Calculated properties

| compound | symmetry | method | remark | result | measured |
|---|---|---|---|---|---|
| tetragonal Pb₂Cd₂Se₃S | I4/mmm, #139 | MACE-MPA-0 (machine-learned potential) | - | modulus of rigidity (Hill average) 23.69 GPa; E_VRH 61.18 GPa; maximum zone-centre phonon frequency ω_max of the modelled cell 151.5 1/cm; Hill-averaged Poisson ratio 0.291; longitudinal sound velocity v_l (polycrystalline) 3.350 km/s; aggregate shear-wave velocity V_S 1.818 km/s | - |
| HfGeSi4N8 | Pm | GFN1-xTB (tight binding) | - | modulus of rigidity (Hill average) 54.66 GPa; E_VRH 141.6 GPa; maximum zone-centre phonon frequency ω_max of the modelled cell 986.1 1/cm; alloy formation enthalpy from the Pm parent compounds GeSi₂N₄ and HfSi₂N₄ -130.7 meV/atom; Hill-averaged Poisson ratio 0.295; longitudinal sound velocity v_l (polycrystalline) 6.313 km/s | - |
| orthorhombic Cs₂PbSnI₃Cl₃ | Pmmm, #47 | PET-OMat-S (machine-learned potential) | - | modulus of rigidity (Hill average) 7.57 GPa; E_VRH 19.88 GPa; maximum zone-centre phonon frequency ω_max of the modelled cell 117.3 1/cm; Hill-averaged Poisson ratio 0.313; longitudinal sound velocity v_l (polycrystalline) 2.622 km/s; aggregate shear-wave velocity V_S 1.368 km/s | - |
| monoclinic In₂AlP₂As | Cm, #8 | PET-OMAD-S (machine-learned potential) | - | modulus of rigidity (Hill average) 31.31 GPa; E_VRH 80.98 GPa; maximum zone-centre phonon frequency ω_max of the modelled cell 406.0 1/cm | - |
| CuAu-ordered Ga₂AsP | P4̄m2, #115 | GGA-PBE | - | modulus of rigidity (Hill average) 45.64 GPa; E_VRH 112.0 GPa; alloy formation enthalpy from the F4̄3m parent compounds GaP and GaAs 9.506 meV/atom; Hill-averaged Poisson ratio 0.227; longitudinal sound velocity v_l (polycrystalline) 5.311 km/s; aggregate shear-wave velocity V_S 3.156 km/s | - |
| trigonal MoSi₃C₄ | P3m1, #156 | PET-MAD-S 1.6 (machine-learned potential) | - | modulus of rigidity (Hill average) 125.3 GPa; E_VRH 313.3 GPa; single-crystal elastic constant C11 396.0 GPa; single-crystal elastic constant C12 111.5 GPa; single-crystal elastic constant C13 104.2 GPa; single-crystal elastic constant C33 449.5 GPa | - |
| triclinic Ga₂Al₄P₂Sb₃As | P1, #1 | MACE-MPA-0+D3(BJ) (machine-learned potential) | - | modulus of rigidity (Hill average) 33.04 GPa; E_VRH 86.23 GPa; maximum zone-centre phonon frequency ω_max of the modelled cell 404.1 1/cm; alloy formation enthalpy from the Cm parent compounds GaAl₂PAs₂ and GaAl₂PSb₂ 1.132 meV/atom; Hill-averaged Poisson ratio 0.305; H_V (empirical estimate) 4.990 GPa | - |
| monoclinic In₂Ga₄Se₃S₃ | Cm, #8 | PET-OMAD-S+D3(BJ) (machine-learned potential) | - | modulus of rigidity (Hill average) 21.32 GPa; E_VRH 53.85 GPa; Hill-averaged Poisson ratio 0.263 | - |
| rhombohedral Pb₄Sn₄S₄Te₃Se | R3m, #160 | PET-OMat-S (machine-learned potential) | - | modulus of rigidity (Hill average) 17.47 GPa; E_VRH 44.68 GPa; single-crystal elastic constant C11 60.87 GPa; single-crystal elastic constant C12 21.48 GPa; single-crystal elastic constant C13 25.47 GPa; single-crystal elastic constant C33 40.66 GPa | - |
| monoclinic Ni₃Ga₂Sn₂ | C2/m, #12 | PET-OMat-S (machine-learned potential) | - | modulus of rigidity (Hill average) 41.42 GPa; E_VRH 107.8 GPa; Hill-averaged Poisson ratio 0.301; longitudinal sound velocity v_l (polycrystalline) 4.294 km/s; aggregate shear-wave velocity V_S 2.290 km/s; Debye temperature from elastic wave velocities 298.5 K | - |
| cubic MgZnRh₄O₈ | F4̄3m, #216 | SevenNet-l3i5 (machine-learned potential) | - | modulus of rigidity (Hill average) 33.24 GPa; E_VRH 93.51 GPa; maximum zone-centre phonon frequency ω_max of the modelled cell 623.7 1/cm; Hill-averaged Poisson ratio 0.406; longitudinal sound velocity v_l (polycrystalline) 5.717 km/s; aggregate shear-wave velocity V_S 2.270 km/s | - |
| TaFe3 | Fm-3m | EAM (force field) | - | modulus of rigidity (Hill average) 71.19 GPa; E_VRH 192.7 GPa; maximum zone-centre phonon frequency ω_max of the modelled cell 277.9 1/cm; ΔE_mix vs. Im3̄m Ta and Im3̄m Fe -283.0 meV/atom; Hill-averaged Poisson ratio 0.353; longitudinal sound velocity v_l (polycrystalline) 5.120 km/s | - |
| Mg3Zn2O5 | C2/m | SevenNet-0 (machine-learned potential) | - | modulus of rigidity (Hill average) 76.66 GPa; E_VRH 197.3 GPa; Hill-averaged Poisson ratio 0.287; longitudinal sound velocity v_l (polycrystalline) 7.323 km/s; aggregate shear-wave velocity V_S 4.003 km/s; Debye temperature from elastic wave velocities 620.1 K | - |
| orthorhombic TiWSi₄ | F222, #22 | MACE-MPA-0 (machine-learned potential) | - | modulus of rigidity (Hill average) 143.9 GPa; E_VRH 353.0 GPa | - |
| tetragonal Fe₄MnCo₂Pt | P4/mmm, #123 | PET-OMat-S (machine-learned potential) | - | modulus of rigidity (Hill average) 71.51 GPa; E_VRH 191.0 GPa; single-crystal elastic constant C11 234.9 GPa; single-crystal elastic constant C12 172.7 GPa; single-crystal elastic constant C13 168.5 GPa; single-crystal elastic constant C33 255.2 GPa | - |
| orthorhombic Ga₂AsBr | Pmn2₁, #31 | MACE-MPA-0 (machine-learned potential) | doubtful: it relaxed to a cell whose proportions differ from the given one's by over 8% | modulus of rigidity (Hill average) 10.51 GPa; E_VRH 27.12 GPa; maximum zone-centre phonon frequency ω_max of the modelled cell 234.3 1/cm; Hill-averaged Poisson ratio 0.290; longitudinal sound velocity v_l (polycrystalline) 2.989 km/s; aggregate shear-wave velocity V_S 1.626 km/s | - |
| trigonal InBPSb | P3m1, #156 | GGA-PBEsol | - | modulus of rigidity (Hill average) 47.43 GPa; E_VRH 118.2 GPa; single-crystal elastic constant C11 145.2 GPa; single-crystal elastic constant C12 42.82 GPa; single-crystal elastic constant C13 29.90 GPa | - |
| galena (PbS) | Fm-3m | rSCAN | - | modulus of rigidity (Hill average) 33.06 GPa; E_VRH 83.84 GPa; single-crystal elastic constant C11 143.1 GPa; single-crystal elastic constant C12 18.78 GPa; single-crystal elastic constant C44 21.05 GPa; Hill-averaged Poisson ratio 0.268 | shear modulus = 32.6 GPa (galena, 293 K), Young's modulus = 70.2 GPa (rock salt, ultrasonic sound velocity), C11 = 127 GPa (rock salt, 300 K), C12 = 29.8 GPa (cubic), C44 = 25 GPa (galena, single crystal, 298 K), Poisson's ratio = 0.27 (295 K, Voigt-Reuss-Hill average of measured elastic constants) |
| Si4Ge3C | P-43m | PET-OMAD-S (machine-learned potential) | - | modulus of rigidity (Hill average) 49.37 GPa; E_VRH 126.9 GPa; alloy formation enthalpy from the F4̄3m parent compounds SiGe and SiC 223.2 meV/atom; Hill-averaged Poisson ratio 0.285; H_V (empirical estimate) 7.454 GPa; longitudinal sound velocity v_l (polycrystalline) 6.436 km/s | - |
| rhombohedral InAlGa₂O₆ | R3, #146 | MACE-MPA-0 (machine-learned potential) | - | modulus of rigidity (Hill average) 82.62 GPa; E_VRH 215.9 GPa; single-crystal elastic constant C11 331.9 GPa; single-crystal elastic constant C12 152.4 GPa; single-crystal elastic constant C13 108.3 GPa; single-crystal elastic constant C33 285.4 GPa | - |
| rock-salt AlAs | Fm-3m | PET-OMat-S (machine-learned potential) | - | modulus of rigidity (Hill average) 39.17 GPa; E_VRH 99.81 GPa; single-crystal elastic constant C11 149.0 GPa; single-crystal elastic constant C12 35.99 GPa; single-crystal elastic constant C44 30.54 GPa; Hill-averaged Poisson ratio 0.274 | AlAs (F-43m): shear modulus = 42.4 GPa, Young's modulus = 116 GPa, Poisson's ratio = 0.27 |
| TiNbSiGe | Cm | PET-OMat-S (machine-learned potential) | - | modulus of rigidity (Hill average) 55.86 GPa; E_VRH 146.3 GPa; Hill-averaged Poisson ratio 0.309; longitudinal sound velocity v_l (polycrystalline) 5.717 km/s; aggregate shear-wave velocity V_S 3.004 km/s; Debye temperature from elastic wave velocities 395.3 K | - |
| Cr3Si-type Nb₃Si | - | GGA-PBE | - | modulus of rigidity (Hill average) 76.49 GPa; E_VRH 201.1 GPa; single-crystal elastic constant C11 312.9 GPa; single-crystal elastic constant C12 114.4 GPa; single-crystal elastic constant C44 64.20 GPa; Hill-averaged Poisson ratio 0.314 | - |
| monoclinic Mg₆CdHgF₁₆ | C2/m, #12 | SevenNet-l3i5 (machine-learned potential) | - | modulus of rigidity (Hill average) 35.35 GPa; E_VRH 92.45 GPa; maximum zone-centre phonon frequency ω_max of the modelled cell 516.5 1/cm; alloy formation enthalpy from the P2/m parent compounds Mg₃CdF₈ and Mg₃HgF₈ 0.511 meV/atom; Hill-averaged Poisson ratio 0.308; longitudinal sound velocity v_l (polycrystalline) 5.513 km/s | - |
| orthorhombic Nb₂AlGa₅ | Cmmm, #65 | MACE-MPA-0 (machine-learned potential) | - | modulus of rigidity (Hill average) 95.58 GPa; E_VRH 235.4 GPa; maximum zone-centre phonon frequency ω_max of the modelled cell 340.0 1/cm; alloy formation enthalpy from the I4/mmm parent compounds NbGa₃ and NbAl₃ -1.236 meV/atom; Hill-averaged Poisson ratio 0.232; longitudinal sound velocity v_l (polycrystalline) 6.066 km/s | - |
| orthorhombic Mo₂Re | Fmmm, #69 | PET-OMAD-S (machine-learned potential) | - | modulus of rigidity (Hill average) 90.94 GPa; E_VRH 247.1 GPa; Hill-averaged Poisson ratio 0.359; longitudinal sound velocity v_l (polycrystalline) 5.455 km/s; aggregate shear-wave velocity V_S 2.561 km/s; Debye temperature from elastic wave velocities 347.3 K | - |
| triclinic KLi₄TaO₅ | P1̄, #2 | MACE-MPA-0 (machine-learned potential) | - | modulus of rigidity (Hill average) 40.32 GPa; E_VRH 99.37 GPa; maximum zone-centre phonon frequency ω_max of the modelled cell 777.9 1/cm; Hill-averaged Poisson ratio 0.232; longitudinal sound velocity v_l (polycrystalline) 5.175 km/s; aggregate shear-wave velocity V_S 3.057 km/s | - |
| monoclinic ZnAl₂Se₂Te₂ | C2, #5 | MACE-MPA-0 (machine-learned potential) | - | modulus of rigidity (Hill average) 20.80 GPa; E_VRH 52.70 GPa | - |
| In2ScGa3N6 | Cm | MACE-MPA-0 (machine-learned potential) | - | modulus of rigidity (Hill average) 59.55 GPa; E_VRH 153.7 GPa; maximum zone-centre phonon frequency ω_max of the modelled cell 639.2 1/cm; Hill-averaged Poisson ratio 0.290; longitudinal sound velocity v_l (polycrystalline) 5.899 km/s; aggregate shear-wave velocity V_S 3.206 km/s | - |
| ScInGa2O6 | P-3m1 | SevenNet-l3i5 (machine-learned potential) | - | modulus of rigidity (Hill average) 74.48 GPa; E_VRH 195.2 GPa; single-crystal elastic constant C11 259.9 GPa; single-crystal elastic constant C12 135.0 GPa; single-crystal elastic constant C13 124.9 GPa; single-crystal elastic constant C33 255.2 GPa | - |
| monoclinic Ru₃Co₄ | C2/m, #12 | PET-OMat-S (machine-learned potential) | - | modulus of rigidity (Hill average) 129.6 GPa; E_VRH 312.5 GPa; Hill-averaged Poisson ratio 0.206; longitudinal sound velocity v_l (polycrystalline) 5.732 km/s; aggregate shear-wave velocity V_S 3.489 km/s; Debye temperature from elastic wave velocities 501.0 K | - |
| tetragonal Ba₄Zr₂HfPbO₁₂ | I4/mmm, #139 | SevenNet-0+D3(BJ) (machine-learned potential) | - | modulus of rigidity (Hill average) 83.21 GPa; E_VRH 209.2 GPa; maximum zone-centre phonon frequency ω_max of the modelled cell 768.3 1/cm; alloy formation enthalpy from the P4/mmm parent compounds Ba₂ZrPbO₆ and Ba₂ZrHfO₆ -0.550 meV/atom; Hill-averaged Poisson ratio 0.257; longitudinal sound velocity v_l (polycrystalline) 5.967 km/s | - |